compound & space group & case & functional & result & expt. \\
\hline
AuNiPdSn & P3m1 & (11-20) in-plane biaxial strain of -1.2% & DFT (r2SCAN) & density of states within about 0.2 eV of the Fermi level 0.466 states/eV per atom; mean Fermi velocity 5.173 10⁵ m/s & - \\
ordered BaZr$_{0.5}$Ti$_{0.5}$O$_3$ & Fm-3m & - & PBE0 & calculated band gap 4.56 eV & BaZr0.5Ti0.5O3 (alloy, Pm-3m): band gap 3.3 eV (diffuse reflectance) \\